Simulation summary

With DFT-PBEsol, we obtain for Pt3PdGeSi3 (space group Pm) an E_f of -0.66 eV/atom.
Calculations on ordered Sn0.5Ge0.5 (space group Imm2) (+2% equibiaxial strain in (010)) with GFN1-xTB (tight binding) yield a total energy per atom referenced to zero strain of 5.285 meV per atom and an average in-plane stress (tensile positive) of 1.531 GPa.
Calculations on Y2NiTiO6 (space group P2_1/c) with DFT-r2SCAN yield a net magnetization of 0.20 μB/atom.
With DFT-HSE06, we obtain for a sheet of Si2AsP a calculated Eg (direct) of 2.542 eV.
With PET-OMat-S (machine-learned potential), we obtain for Sc5In2N7 (space group I4/mmm) (remark: without LO-TO splitting) a highest-frequency Γ mode without LO–TO splitting of 609 cm^-1.
With SevenNet-0 (machine-learned potential), we obtain for PtSi (space group P2_13) a lowest q = 0 optical phonon frequency ν_opt (minus sign if imaginary) of 15.37 cm^-1.
With DFT-PBE, we obtain for a freestanding sheet of W3S5Se (+0.75% uniaxial strain along the shortest lattice vector) (remark: doubtful) a conduction band minimum below the vacuum level of 3.76 eV.
Calculations on Sr2TiPbO6 (space group P4/mmm) with SevenNet-0 (machine-learned potential) yield a bulk modulus B0 of 130 GPa.
With MACE-MPA-0 (machine-learned potential), we obtain for Pb3Zr2TiO9 (space group Pm) (+0.8% biaxial strain in the (010) plane) a V/N of 14.8 Å^3/atom.
Calculations on Nb3CrSe6 (space group P6_322) with DFT-PBE yield a density of states within about 0.4 eV of the Fermi energy of 0.281 states/eV per atom, a spin polarisation in the vicinity of the Fermi level of 69.62 % and a max. atomic spin moment ms of 3.268 Bohr magnetons.
Calculations on ordered Al0.75Ga0.25N (space group Pm-3m) (pressure: 3 GPa) with HSE06@PBE yield a calculated bandgap of 3.27 eV. Experiment gives Al0.75Ga0.25N (alloy, P63mc) a band gap of 5.2 eV (film, doped, 295 K, photoluminescence).
With MACE-MPA-0 (machine-learned potential), we obtain for Ru2Si (space group P-62m) an E_f of -0.28 eV/atom.
Calculations on TiSi (space group Cmmm) (+1% axial strain in the [001] direction) with DFT-PBEsol yield a V/N of 14.2 Å^3/atom.
With DFT-PBEsol, we obtain for ordered NiS0.5Se0.5 (space group P3m1) (remark: doubtful) an E_f of -0.29 eV/atom.
Calculations on AgAs2 (space group I4/mmm) with DFT-PBEsol (remark: doubtful: it includes the strain energy of another functional's geometry) yield an E_f of 0.26 eV/atom.
With SevenNet-l3i5 (machine-learned potential), we obtain for LiAg2As (space group Fm-3m) an E_f of -0.18 eV/atom.
With DFT-PBE, we obtain for ZrSi3O8 (space group Fmm2) (-1% axial strain in the [001] direction) a me* of 0.71 m_e.
With DFT-HSE06, we obtain for SrCaZrTiO6 (space group I-4) (+2% axial strain in the [100] direction) a calculated bandgap of 4.47 eV.
With LAK, we obtain for MoReSe4 (space group P-6m2) a calculated bandgap of 0.00 eV.
With rVV10, we obtain for a sheet of SnPtS2Se2 (-1.2% biaxial strain in its plane) a calculated Eg (direct) of 1.313 eV.
With DFT-PBEsol, we obtain for SrC2N2S2 (space group C2/c) (-1% equibiaxial strain in (001)) a reciprocal of the direction-averaged inverse hole effective mass of 1.788 m_e, a total energy per atom referenced to zero strain of 0.787 meV per atom and an average in-plane stress (tensile positive) of -0.548 GPa.
With PET-OMat-S (machine-learned potential), we obtain for Ti2AlCu (space group P4/mmm) a V/N of 15.3 Å^3/atom.
Calculations on Nb2Pt3Co3 (space group P-4m2) with DFT-PBEsol yield a net magnetization of 0.10 μB/atom.
With DFT-r2SCAN, we obtain for ordered In0.375Al0.625N (space group P3m1) a V/N of 12.3 Å^3/atom.
Calculations on GaAl2P3 (space group P3m1) with PBE+D3(BJ) yield a calculated Eg (direct) of 2.105 eV.
Calculations on CsSi (space group Cmcm) with SevenNet-0 (machine-learned potential) yield a V/N of 37.7 Å^3/atom. Experiment gives CsSi (P-43n) a volume of 38.53 Å³/atom (293 K, diffraction).
Calculations on ordered Sn0.5Si0.5O2 (space group P2_1) (shear strain of +3.6% between the [100] and [010] directions) with rigid-ion Morse (force field) (remark: doubtful: it relaxed to a cell whose proportions differ from the given one's by over 8%) yield a total energy per atom referenced to zero strain of 1.708 meV per atom and a τ of 1.041 GPa.
With DFT-r2SCAN, we obtain for MgPdTe4 (space group P2_1/c) (+1% equibiaxial strain in (010), other strain components zero) a density of states within about 0.4 eV of the Fermi energy of 0.424 states/eV per atom.
Calculations on BaCaF2Cl2 (space group P4mm) (-0.8% axial strain in the [001] direction) with SevenNet-0 (machine-learned potential) yield a total energy per atom referenced to zero strain of 0.159 meV per atom and a uniaxial stress (+ tensile, − compressive) of -0.303 GPa.
With MS2, we obtain for L1₁-ordered CuPt an average Fermi velocity of 7.469 10⁵ m/s.
With PBE+D3(BJ), we obtain for W4SSe7 (space group Pm) (+1% biaxial strain in the (001) plane) a reciprocal of the direction-averaged inverse hole effective mass of 0.768 m_e, a total energy per atom referenced to zero strain of 2.776 meV per atom and an average in-plane stress (tensile positive) of 2.316 GPa.
With DFT-PBE, we obtain for VO2(B) (-1% equibiaxial strain in (100)) a density of states within about 0.4 eV of the Fermi energy of 0.411 states/eV per atom, a spin polarisation in the vicinity of the Fermi level of 91.54 %, a max. atomic spin moment ms of 0.879 Bohr magnetons, a total energy per atom referenced to zero strain of 2.040 meV per atom and an average in-plane stress (tensile positive) of -2.877 GPa.